Calculations on CuTe₂ (space group Pnnm) with r2SCAN+D3(BJ) yield a volume of 24.4 Å³/atom.

With DFT (LDA), we obtain for ScAgSe2 (space group P-421m) a volume of 20.3 Å³/atom.

With PET-OMAD-S (machine-learned potential), we obtain for Zn₂HgAsI₃ (space group Pm) (+1.6% equibiaxial strain in (010)) a volume of 34.3 Å³/atom.

With DFT (r2SCAN), we obtain for Al2O3 (space group R3m) (+1.2% biaxial strain in the (10-10) plane) a volume of 9.1 Å³/atom. Experimentally, unstrained Al2O3 (R-3c) has a volume of 8.49 Å³/atom (298 K, diffraction).

With DFT (r2SCAN), we obtain for BeZnSTe (space group R3m) (+1.6% uniaxial deformation along [0001]) a volume of 21.5 Å³/atom.

With DFT (PBEsol), we obtain for Mg3Te2S (space group Cc) (at 0.5 GPa) a volume of 28.9 Å³/atom.

Calculations on CrIr₃ (space group P2/m) with SevenNet-l3i5 (machine-learned potential) (remark: not the ground state) yield a volume of 14.0 Å³/atom.

Calculations on Sr2BaCaMg2P2As2 (space group Cm) with r2SCAN+D3(BJ) yield a volume of 27.5 Å³/atom.

Calculations on ordered CsK₀.₅Rb₀.₅Se (space group P4̄m2) with hybrid DFT (HSE06) yield a volume of 46.1 Å³/atom.

With DFT (PBEsol), we obtain for Ba₂CuAgGe₆ (space group Amm2) a volume of 21.4 Å³/atom.

With DFT (r2SCAN), we obtain for Cs₂LiAlCl₆ (space group Fm3̄m) a volume of 25.6 Å³/atom.

With MS1, we obtain for ordered CdS₀.₅Se₀.₅ (space group R3m) (+1.5% equibiaxial strain in (0001)) a volume of 27.9 Å³/atom.